Crystal  Symmetry  Method  Remark  Volume [A^3/atom]  experiment
monoclinic VNbTa10  No. 12  PET-OMAD-S (machine-learned potential)  -  17.3  -
triclinic Ga5Al3Te2Se2S4  No. 1  GGA-PBEsol  doubtful  25.7  -
monoclinic Zr5HfN6  No. 12  GGA-PBEsol  -  11.7  -
orthorhombic AlCu2Ti3  No. 59  EAM (force field)  doubtful: it relaxed to a cell whose proportions differ from the given one's by over 8%  15.6  -
orthorhombic CrAlCdS4  No. 74  r²SCAN+rVV10  -  19.3  -
rhombohedral TaCu3Se3S  No. 160  GGA-PBE  -  23.0  -
CsCl-type thorium monophosphide  -  PET-MAD-S 1.6 (machine-learned potential)  -  22.6  ThP (Fm-3m): volume = 24.62 Å³/atom (diffraction)
monoclinic InAlSc4N6  No. 12  BLYP  -  11.7  -